compound  symmetry  system  method  remark  result  lab value
Cs4BiSb3N4  Cm  -  PBEsol  -  heat of formation -0.26 eV/atom  -
Cd2Zn2SeTe3  Pmm2  -  PBEsol  -  CBM effective mass 0.07 mₑ  -
Pt2S2SeTe  Pm  +1.5% shear strain between [010] and [100]  r2SCAN+D3(BJ)  without LO-TO splitting  maximum zone-center phonon frequency (no LO-TO splitting) 307 cm⁻¹  -
AuCuGa$_{2}$Te$_{4}$  I$\bar{4}$2m, #121  -  PBEsol  -  elastic tensor component C$_{44}$ 30.48 GPa; polycrystalline Poisson's ratio ν (Hill average) 0.329; longitudinal sound velocity v$_{l}$ (polycrystalline) 3.522 km/s; polycrystalline transverse sound velocity 1.779 km/s; Θ$_{D}$ (elastic) 195.2 K  -
cubic titanium trialuminide  -  -  SevenNet-0 (machine-learned potential)  -  heat of formation -0.47 eV/atom  TiAl3 (I4/mmm): formation enthalpy -147.7 kJ/mol (298 K, direct reaction calorimetry)
TaW$_{3}$Ni$_{2}$  Fmm2, #42  -  PBEsol+SOC  -  electronic DOS in a window of about ±0.2 eV centered on the Fermi energy 0.934 states/eV per atom  -
SnGe$_{5}$S$_{2}$Te$_{4}$  Cm, #8  -  PET-MAD-S 1.6 (machine-learned potential)  -  G$_{H}$ 19.76 GPa; modulus of elasticity (Hill average) 48.30 GPa; polycrystalline Poisson's ratio ν (Hill average) 0.222; longitudinal sound velocity v$_{l}$ (polycrystalline) 3.185 km/s; polycrystalline transverse sound velocity 1.904 km/s; Θ$_{D}$ (elastic) 209.6 K  -
PdNiAuSn  I$\bar{4}$m2, #119  -  PBEsol  -  heat of formation -0.24 eV/atom  -